DFT results

- SrCaPd2O6 (space group Amm2, orthorhombic): DFT-PBEsol mean atomic volume 11.6 Å^3/atom
- Ga2AlPAs2 (space group Imm2, orthorhombic): PET-OMat-S (machine-learned potential) mean atomic volume 22.7 Å^3/atom
- LiBa2AgP2 (space group P-6m2, hexagonal): DFT-HSE06 mean atomic volume 25.8 Å^3/atom
- iron monoboride (space group Cmcm, orthorhombic): HISS (remark: doubtful) mean atomic volume 8.8 Å^3/atom [experimental value: FeB (Pnma): volume = 8.23 Å³/atom (300 K, diffraction)]
- rock-salt magnesium selenide (space group Fm-3m, cubic): HSE12 mean atomic volume 20.3 Å^3/atom
- NiPd5C2 (space group C2, monoclinic): DFT-HSE06 mean atomic volume 12.5 Å^3/atom
- YMoO3 (space group Pnma, orthorhombic): PET-OMat-S (machine-learned potential) (remark: not the ground state) mean atomic volume 12.8 Å^3/atom
- Cs2Cd2Br5Cl (space group I4/mmm): DFT-r2SCAN mean atomic volume 33.3 Å^3/atom
- Pb8Se3TeS4 (space group Pm): DFT-r2SCAN mean atomic volume 28.8 Å^3/atom
- Fe5Co3Pd2 (space group P4/mmm, tetragonal): PET-OMat-S (machine-learned potential) mean atomic volume 12.4 Å^3/atom
- Rb2SnBrCl5 (space group I4mm): DFT-r2SCAN mean atomic volume 30.3 Å^3/atom
- CuFeSb (space group R3m, rhombohedral): DFT-PBEsol mean atomic volume 15.8 Å^3/atom
- Rb2ScSbTe4 (space group P2/m, monoclinic): DFT-r2SCAN mean atomic volume 36.1 Å^3/atom
- MgZr5ScSn (space group Amm2, orthorhombic): HISS mean atomic volume 22.6 Å^3/atom
- Hf5Te4Se4 (space group C2/m, monoclinic): DFT-r2SCAN mean atomic volume 25.7 Å^3/atom
- RuRhAl2 (space group P4/mmm, tetragonal): AM05 mean atomic volume 13.1 Å^3/atom
- Pd6SnTe2 (space group I4mm): DFT-r2SCAN mean atomic volume 19.0 Å^3/atom
- Cs2SrSn2S4 (space group C2/m, monoclinic): PET-OMat-S (machine-learned potential) mean atomic volume 33.6 Å^3/atom
- ZrAuZn2 (space group F-43m, cubic): PET-OMat-S (machine-learned potential) mean atomic volume 17.4 Å^3/atom
- FeSbTe (space group Pnma, orthorhombic): DFT-HSE06 (remark: not the ground state; doubtful: it relaxed to a cell whose proportions differ from the given one's by over 8%) mean atomic volume 30.2 Å^3/atom
- Ta2NiSi2 (space group C2/m, monoclinic): DFT-r2SCAN mean atomic volume 14.0 Å^3/atom
- BaPt4Si4 (space group I4/m, tetragonal): DFT-PBEsol mean atomic volume 18.2 Å^3/atom
- AgGeSeS2 (space group C2/m, monoclinic): DFT (LDA) mean atomic volume 21.6 Å^3/atom
- MgLaNi2As2 (space group P-3m1, trigonal): DFT-r2SCAN mean atomic volume 17.3 Å^3/atom
- Hf2Se3 (space group P21/m, monoclinic): DFT-PBEsol mean atomic volume 22.0 Å^3/atom
- ordered ZrIn0.5Al0.5 (space group I-4m2, tetragonal): DFT-r2SCAN mean atomic volume 21.1 Å^3/atom
- Ra2ScSbO6 (space group Fm-3m, cubic): DFT-HSE06 mean atomic volume 14.3 Å^3/atom
- Cs3K2RbS6 (space group Imm2, orthorhombic): PBEsol+D3(BJ) mean atomic volume 34.8 Å^3/atom
- gallium niobate (space group Pnc2, orthorhombic): DFT-HSE06 mean atomic volume 10.6 Å^3/atom [experimental value: GaNbO4 (C2): volume = 12.59 Å³/atom (diffraction)]
- Sr4Zn4BiAs3F4 (space group I4mm, tetragonal): DFT-PBEsol mean atomic volume 19.6 Å^3/atom
- FeNi3 (space group Fmmm, orthorhombic): DFT-r2SCAN mean atomic volume 10.8 Å^3/atom [experimental value: FeNi3 (Pm-3m): volume = 11.14 Å³/atom (diffraction)]
- Li2AgAsS4 (space group I-42m, tetragonal): PET-MAD-S 1.6 (machine-learned potential) mean atomic volume 20.8 Å^3/atom